r²SCAN+rVV10 gives Ga3TiS6 [#162] (remark: the magnetic order is undecided) a net magnetic moment μ of 0.00 Bohr magnetons per atom. HSEsol gives RbScCl3 [#62] a calculated bandgap energy of 1.38 eV. r²SCAN gives MnAu6Zn [#64] (remark: the magnetic order is undecided) a highest magnetic moment on any atom of 4.32 Bohr magnetons, a μ0M of 0.38 T, a magnitude of the spin polarisation of the Fermi-level density of states of 3 % and an energy gain of the FM state over the most stable alternative spin configuration of 0.0 meV per magnetic atom. spin-polarised G0W0@HSE06 gives Li2MgIn2VO6 [#12] (start: HSE06) an E(lowest unoccupied d) − E_CBM (G₀W₀/HSE06) of 3.79 eV. r²SCAN gives CaAlO2 [#14] a mean atomic volume of 12.6 Å³ per atom. PBEsol gives Co3Zn3C [#227] a mean atomic volume of 10.4 Å³ per atom. r²SCAN predicts that Fe4GeO8 [#160] has a mean atomic volume of 10.8 Å³ per atom. r²SCAN gives Co5AlSi2 [Pbam] a density ρ of 7.35 g/cm3, a formation energy with respect to competing phases of 81 meV/atom, a cohesive energy of 4.87 eV atom⁻¹ and a DOS(EF) of 0.59 per eV per atom. r²SCAN predicts that Sr4Y4Mn2Fe2GaZr3O24 [#9] has a highest magnetic moment on any atom of 3.88 Bohr magnetons, a μ0M of 0.00 T and an energy gain of the FM state over the most stable alternative spin configuration of -32.7 meV per magnetic atom. r²SCAN gives LaAgRuO4 [P-1] a density ρ of 6.50 g/cm3, a formation energy with respect to competing phases of 127 meV/atom and a cohesive energy of 5.32 eV atom⁻¹. r²SCAN gives Ag2ZnO4 [#227] a net magnetic moment μ of 0.56 Bohr magnetons per atom. r²SCAN gives HfZr4C4 [#87] (without spin polarization) an E_form of -0.94 eV atom⁻¹. r²SCAN gives Ca4NiIr3O14 [#166] a B0 of 157 GPa. r²SCAN predicts that CaAgCuCl4 [#74] has a density ρ of 3.60 g/cm3, a formation energy with respect to competing phases of 37 meV/atom and a cohesive energy of 3.50 eV atom⁻¹. r²SCAN+rVV10 gives Lu2In3P5 [#156] a mean atomic volume of 23.5 Å³ per atom. r²SCAN+U+rVV10 gives NiO [#225] a highest magnetic moment on any atom of 1.66 Bohr magnetons, a μ0M of 0.00 T and an energy gain of the FM state over the most stable alternative spin configuration of -112.8 meV per magnetic atom. Experiment gives it an ordered moment of 1.9 μB (rhombohedrally distorted rocksalt, antiferromagnetic, for Ni, 7.7 K, neutron powder diffraction).